According to DFT-PBEsol, Y2ZrZn (P4mm) has a ΔE_f of -0.10 eV per atom. At the CHGNet 0.3.0 (machine-learned potential) level, Ga4CN2O (I-42m) shows an atomic volume of 12.2 Å^3/atom. At the DFT-PBEsol level, Zr2TiMo3N6 (P312) shows a C33 of 735.6 GPa, a C44 of 242.1 GPa, a VRH Poisson's ratio of 0.253, a polycrystalline longitudinal elastic wave velocity v_l of 8.388 km/s, an isotropic aggregate V_S of 4.826 km/s and a θ_D from the mean sound velocity of 730.2 K. According to MACE-MPA-0 (machine-learned potential), Gd2BiO2 (I4/mmm) (+1% uniaxial strain parallel to [001]) has a lowest zone-center optical phonon frequency (negative if imaginary) of 46.98 cm^-1. At the DFT-PBEsol level, BeZn3S3Te (P3m1) shows a C13 of 40.78 GPa, a C33 of 152.8 GPa, a C44 of 25.73 GPa, a VRH Poisson's ratio of 0.303, a polycrystalline longitudinal elastic wave velocity v_l of 5.036 km/s and an isotropic aggregate V_S of 2.675 km/s. At the DFT-r2SCAN level, ordered Sr0.5Ca0.5Mg2GaSn (Amm2) shows a near-Fermi-level density of states (DOS, window half-width ≈ 0.2 eV) of 0.259 states/eV per atom. As measured, unstrained AuSn4 (Aea2) has a volume of 24.84 Å³/atom (diffraction). At the DFT-PBEsol level, eta-AuSn4 (Ccce) (-3% uniaxial strain parallel to [100]) shows an atomic volume of 24.7 Å^3/atom. According to DFT-PBEsol, Ti4IrPt (P4/mmm) has a near-Fermi-level density of states (DOS, window half-width ≈ 0.2 eV) of 0.534 states/eV per atom, an arithmetic mean of the Voigt and Reuss shear moduli of 85.97 GPa, a Hill-averaged Young's modulus of 223.5 GPa, a C11 of 277.4 GPa, a C12 of 146.4 GPa and a C13 of 147.2 GPa. According to HSE12, GeTiO4 (Cc) (+1% biaxial strain in the (100) plane) has a calculated minimum direct band gap of 6.879 eV. According to r²SCAN0, Sc2S2Te (Immm) has a calculated bandgap energy of 2.51 eV. At the evGW0@r²SCAN level, B2NP (P-4m2) (+1.5% equibiaxial strain in (110)) shows a calculated minimum direct band gap of 2.416 eV. At the r²SCAN+D4 level, RbAuH2I4 (I222) shows a lowest zone-center optical phonon frequency (negative if imaginary) of -38.47 cm^-1, a one-third of the trace of the high-frequency dielectric tensor of 4.287 and a long-wavelength index of refraction (isotropic average) of 2.071.